{"compound": "monoclinic thulium pentaphosphide (TmP5)", "space_group": "P21/m, monoclinic", "method": "r²SCAN", "modulus of rigidity [GPa]": 49.8, "Young's modulus [GPa]": 122, "Poisson's ratio": 0.22, "theoretical density [g/cm³]": 4.51, "hydrostatic bulk modulus [GPa]": 70.9, "A^U": 0.35}
{"compound": "monoclinic Ga2TiO5", "space_group": "P21, monoclinic", "method": "r²SCAN", "modulus of rigidity [GPa]": 76.7, "Young's modulus [GPa]": 204, "Poisson's ratio": 0.33, "theoretical density [g/cm³]": 5.02, "hydrostatic bulk modulus [GPa]": 197, "A^U": 0.40}
{"compound": "monoclinic Sr2RhZn2", "space_group": "C2/m, monoclinic", "method": "r²SCAN", "modulus of rigidity [GPa]": 17.5, "Young's modulus [GPa]": 45.7, "Poisson's ratio": 0.30, "theoretical density [g/cm³]": 5.31, "hydrostatic bulk modulus [GPa]": 37.8, "A^U": 0.44}
{"compound": "W2C", "space_group": "P-31m", "method": "r²SCAN", "modulus of rigidity [GPa]": 173, "Young's modulus [GPa]": 446, "Poisson's ratio": 0.29, "theoretical density [g/cm³]": 16.9, "hydrostatic bulk modulus [GPa]": 354, "A^U": 0.20, "measured": "Young's modulus 444 GPa (polycrystal, extrapolated to zero porosity from the density dependence), Poisson's ratio 0.286 (polycrystal); W2C (phase not stated): density 17.15 g/cm³ (given as specific gravity)"}
{"compound": "Ca2InSbN", "space_group": "P4/mmm", "method": "r²SCAN", "modulus of rigidity [GPa]": 42.6, "Young's modulus [GPa]": 104, "Poisson's ratio": 0.22, "theoretical density [g/cm³]": 4.95, "hydrostatic bulk modulus [GPa]": 61.9, "A^U": 0.03}
{"compound": "C49 hafnium digermanide", "method": "r²SCAN", "modulus of rigidity [GPa]": 74.3, "Young's modulus [GPa]": 185, "Poisson's ratio": 0.25, "theoretical density [g/cm³]": 10.1, "hydrostatic bulk modulus [GPa]": 120, "A^U": 0.24}
{"compound": "orthorhombic triiron boride (Fe3B)", "space_group": "Cmcm, orthorhombic", "method": "r²SCAN", "modulus of rigidity [GPa]": 109, "Young's modulus [GPa]": 279, "Poisson's ratio": 0.28, "theoretical density [g/cm³]": 7.46, "hydrostatic bulk modulus [GPa]": 212, "A^U": 0.50, "measured": "Fe3B (tetragonal, I-4): density 7.3 g/cm³; Fe3B (amorphous): Young's modulus 178 GPa, Poisson's ratio 0.32 (293 K)"}
{"compound": "rhombohedral Cu3(PO4)F3", "space_group": "R3, rhombohedral", "method": "r²SCAN", "modulus of rigidity [GPa]": 15.6, "Young's modulus [GPa]": 41.7, "Poisson's ratio": 0.34, "theoretical density [g/cm³]": 3.60, "hydrostatic bulk modulus [GPa]": 42.0, "A^U": 3.1}
{"compound": "Co2Ti3Nb(PO4)6", "space_group": "R3", "method": "r2SCAN+U", "modulus of rigidity [GPa]": 56.4, "Young's modulus [GPa]": 148, "Poisson's ratio": 0.31, "theoretical density [g/cm³]": 3.43, "hydrostatic bulk modulus [GPa]": 128, "A^U": 0.15}
{"compound": "hexagonal MgIrAl", "space_group": "P-62m, hexagonal", "method": "r²SCAN", "modulus of rigidity [GPa]": 42.1, "Young's modulus [GPa]": 114, "Poisson's ratio": 0.35, "theoretical density [g/cm³]": 8.30, "hydrostatic bulk modulus [GPa]": 131, "A^U": 0.22}
{"compound": "tetragonal Cu2InGaTe4", "space_group": "I-42m, tetragonal", "method": "r2SCAN+rVV10", "modulus of rigidity [GPa]": 24.5, "Young's modulus [GPa]": 63.9, "Poisson's ratio": 0.31, "theoretical density [g/cm³]": 6.03, "hydrostatic bulk modulus [GPa]": 55.1, "A^U": 0.78}
{"compound": "ZrRuZn4", "space_group": "F-43m", "method": "r²SCAN", "modulus of rigidity [GPa]": 90.5, "Young's modulus [GPa]": 227, "Poisson's ratio": 0.26, "theoretical density [g/cm³]": 8.72, "hydrostatic bulk modulus [GPa]": 155, "A^U": 0.04}